First-principles data

| Formula | Symmetry | System | Method | Remark | Result | measured |
|---|---|---|---|---|---|---|
| (11-20)-oriented AlGaNP surface | P3m1 | 8.9 Å slab | GGA-PBE | - | electron affinity χ 4.6 eV | - |
| β-Sn3N4 | - | - | r²SCAN | - | volume 17 Å³/atom | - |
| AlGaP2 | P-4m2 | germanium dopant on an aluminum site, 1/8 substitution | PET-OMAD-S (machine-learned potential) | - | ΔE_sub 1.0 eV | - |
| (010)-oriented Cd3SeTe2 surface | Imm2 | 20.6 Å slab | HSE06@PBE | - | computed bandgap 1.5 eV | - |
| Co | Fm-3m | Au substituting for Co, 1 in 27 | r²SCAN | - | density of states N(E) averaged over approximately E_F ± 0.4 eV 0.755 states/eV per atom; spin polarization ratio near the Fermi energy -65.47 %; largest local magnetic moment (spin contribution) 1.910 μ_B | - |
| (100)-oriented Mo2Nb surface | Fmmm | 6.3 Å slab | RPBE | - | computed bandgap 0.0 eV | - |
| thenardite (Na2SO4) | Fddd | - | GGA-PBEsol | - | ΔE_f -1.9 eV atom⁻¹ | formation enthalpy = -1384.5 kJ/mol (298 K) |
| (010)-oriented Ti3CN2 surface | C2/c | 9.0 Å slab | GGA-PBE | - | density of states N(E) averaged over approximately E_F ± 0.2 eV 0.451 states/eV per atom | - |
| CuSr2O4 | I4/mmm | - | GGA-PBE | doubtful: it includes the strain energy of another functional's geometry | ΔE_f -1.8 eV atom⁻¹ | - |
| HfO2 | P42/nmc | - | GGA-PBEsol | - | volume 11 Å³/atom | HfO2 (P21/c): volume = 11.53 Å³/atom (diffraction) |
| ZrSSe | P3m1 | sheet, 1 monolayer | PET-OMAD-S+D3(BJ) (machine-learned potential) | - | cleaving energy 0.7 J/m2 | - |
| CuAl4 | I4/m | (001) surface, 7.9 Å film | GGA-PBEsol | - | density of states N(E) averaged over approximately E_F ± 0.2 eV 0.306 states/eV per atom | - |
| MoReNi4 | C2/m | - | GGA-PBEsol | - | density of states N(E) averaged over approximately E_F ± 0.2 eV 0.670 states/eV per atom | - |
| (001)-oriented Mo surface | - | 7.8 Å slab | PW91 | - | density of states N(E) averaged over approximately E_F ± 0.2 eV 1.380 states/eV per atom | - |
| (10-10)-oriented YLu surface | R-3m | 7.0 Å slab | GGA-PBE | - | density of states N(E) averaged over approximately E_F ± 0.2 eV 1.931 states/eV per atom | - |
| VO2(R) | - | (100) face, 4.5 Å slab | LDA | - | work function 5.4 eV | VO2 (P21/c): work function = 4.81 eV |
| In2PSb | R3m | - | LDA | - | lowest ω_opt(Γ) (< 0 if imaginary) 39.80 cm⁻¹ | - |
| Al2CoCu | P4/mmm | (110) surface, 6.0 Å film | r²SCAN | - | density of states N(E) averaged over approximately E_F ± 0.2 eV 0.591 states/eV per atom | - |
| MoWS3Se | Cm | sheet, 1 monolayer | GGA-PBE | doubtful | E_vac − E_VBM 5.8 eV | - |
| Pb2ZrTiO6 | P4mm | Bi substituting for Pb (site 2 of 2), 1 in 8 | r²SCAN+rVV10 | doubtful | total spin moment m_s of the cell 0.000 μ_B; largest local magnetic moment (spin contribution) 0.000 μ_B | - |
| Mo2S3Se | C2/m | - | PBE+D3(BJ) | - | average layer spacing d_avg 6.146 Å | - |
| WGeSi | I4mm | indium dopant on a silicon site, 20% In-doped | r²SCAN | - | density of states N(E) averaged over approximately E_F ± 0.4 eV 0.258 states/eV per atom | - |
| PbSiCS | R3m | - | PBE+D3(BJ) | without LO-TO splitting | top zone-centre optical mode 970 cm⁻¹ | - |
| HgCaF4 | Cmmm | - | rSCAN | doubtful: it includes the strain energy of another functional's geometry | ΔE_f -2.9 eV atom⁻¹ | - |